DFT results

At the GGA-PBE level, a (11-20)-oriented surface of ordered Sc0.5Ga0.5N (R-3m) (t_film = 9.3 Å) shows an E_vac − E_VBM of 4.0 eV.
According to GGA-PBEsol, a (0001)-oriented surface of GaN3Sr3 (P63/m) (t_film = 10.7 Å) has an E_vac − E_VBM of 3.5 eV.
According to r²SCAN, the (11-20) surface of Na2ClBr (R-3m) (8.0 Å film) has an E_vac − E_VBM of 6.4 eV.
According to HSEsol, a (11-20)-oriented surface of As2In3P (P3m1) (t_film = 8.5 Å) has an E_vac − E_VBM of 5.5 eV.
At the HSE06@PBE level, a (110)-oriented surface of NaCl-type barium monoselenide (t_film = 9.3 Å) shows an E_vac − E_VBM of 4.5 eV. Measurements on BaSe (cubic, Fm-3m) find an ionisation energy of 4.7 eV (298 K, photoelectric threshold).
According to PBE+D3(BJ), a 2D slab of ordered Cd0.5Zn0.5Br2 (C2/m) (1-layer slab) has an E_vac − E_VBM of 7.1 eV.
According to r²SCAN+D3(BJ), a 2D slab of 2H beta-gallium monoselenide (3L) has an E_vac − E_VBM of 5.6 eV. In the lab, GaSe (P-6m2) shows an ionisation energy of 5.4 eV (ultraviolet photoemission in ultrahigh vacuum).
At the GGA-PBE level, the (100) surface of Pb6S5Se (C2/m) (12.6 Å film) shows an E_vac − E_VBM of 4.4 eV.
According to GGA-PBEsol, a (001)-oriented surface of galena (lead monosulfide) (Fm-3m) (t_film = 17.7 Å) has an E_vac − E_VBM of 4.4 eV. Experimentally, PbS (Fm-3m) has an ionisation energy of 5 eV (photoemission threshold).
At the PBE0@PBE level, the (11-20) surface of Pb2SSe (R-3m) (8.5 Å film) shows an E_vac − E_VBM of 5.4 eV.
At the GGA-PBE level, a (001)-oriented surface of orthorhombic lanthanum indium oxide (t_film = 11.5 Å) shows an E_vac − E_VBM of 5.5 eV.
According to PBE0@PBE, a (010)-oriented surface of ordered Ga0.5Al0.5BN2 (Cm) (t_film = 5.7 Å) has an E_vac − E_VBM of 6.6 eV.
At the r²SCAN level, a (110)-oriented surface of B3 aluminium arsenide (t_film = 6.0 Å) shows an E_vac − E_VBM of 5.6 eV. As measured, AlAs (F-43m) has an ionisation energy of 6 eV.
At the HSE06@PBE level, the (100) surface of NaN3 (C2/m) (17.7 Å film) shows an E_vac − E_VBM of 6.3 eV.
At the HSEsol level, a (110)-oriented surface of orthorhombic tridymite (silicon(IV) oxide) (C2221) (t_film = 13.2 Å) shows an E_vac − E_VBM of 7.7 eV. Experimentally, SiO2 (amorphous) has an ionisation energy of 9.4 eV.
At the r²SCAN+D3(BJ)-ATM level, a (10-11)-oriented surface of C (carbon) (R-3) (10.3 Å film with H-terminated surfaces) shows an E_vac − E_VBM of 4.0 eV.
At the HSE06 level, a sheet of α-TiNBr (Pmmn) (2 layers) shows an E_vac − E_VBM of 6.9 eV.
According to r²SCAN, a (11-20)-oriented surface of ordered In0.6Ga0.2Al0.2Sb (R3m) (t_film = 4.5 Å) has an E_vac − E_VBM of 5.1 eV.
According to HSE06@PBE, a (010)-oriented surface of Si2N2O (disilicon dinitride oxide) (Cmc21) (t_film = 8.3 Å) has an E_vac − E_VBM of 7.5 eV.
According to GGA-PBE, a (11-20)-oriented surface of ordered Cd0.5Zn0.5S (R3m) (t_film = 4.0 Å) has an E_vac − E_VBM of 6.1 eV.
At the GGA-PBEsol level, a (11-20)-oriented surface of BeMgO2 (P3m1) (t_film = 7.6 Å) shows an E_vac − E_VBM of 5.4 eV.
According to HSE06, the (11-20) surface of CuPt-ordered InAlP2 (R3m) (8.1 Å film) has an E_vac − E_VBM of 6.0 eV.
At the revPBE level, a (110)-oriented surface of HfSiO4 (hafnium(IV) silicate) (I41/amd) (t_film = 4.7 Å) shows an E_vac − E_VBM of 7.6 eV.
According to HSE06, the (100) surface of alpha-CdSO4 (Pmn21) (13.2 Å film) has an E_vac − E_VBM of 8.9 eV.
At the r²SCAN level, a (110) surface slab of NaLaO2 (sodium lanthanum oxide) (ca. 8 Å thick, outermost lanthanum exchanged for samarium) shows an E_vac − E_VBM of 3.5 eV.
At the r²SCAN level, a 2D slab of alpha-germanium(II) selenide (Pnma) (4L) shows an E_vac − E_VBM of 4.7 eV. Experiment gives GeSe (orthorhombic (GeS-type, Pnma)) an ionisation energy of 5.47 eV (photoemission).
At the r²SCAN level, a sheet of CdCl2 (R-3m) (2 layers) shows an E_vac − E_VBM of 8.3 eV.
At the PBE+D3(BJ) level, a (010)-oriented surface of ordered Mg0.6Zn0.4O (Immm) (t_film = 6.4 Å) shows an E_vac − E_VBM of 5.2 eV.
At the MS2 level, a (110)-oriented surface of CaCrO4 (calcium chromate(VI)) (I41/amd) (t_film = 10.4 Å) (remark: doubtful) shows an E_vac − E_VBM of 7.6 eV.
At the PBE0@PBE level, a (110)-oriented surface of rocksalt strontium monosulfide (Fm-3m) (t_film = 10.7 Å) shows an E_vac − E_VBM of 5.1 eV.
According to LDA, the (100) surface of AlTaO4 (C2/m) (11.6 Å film) has an E_vac − E_VBM of 8.0 eV.
According to PBE+D3(BJ), a (11-20)-oriented surface of AlBN2 (P3m1) (t_film = 7.1 Å) has an E_vac − E_VBM of 4.9 eV.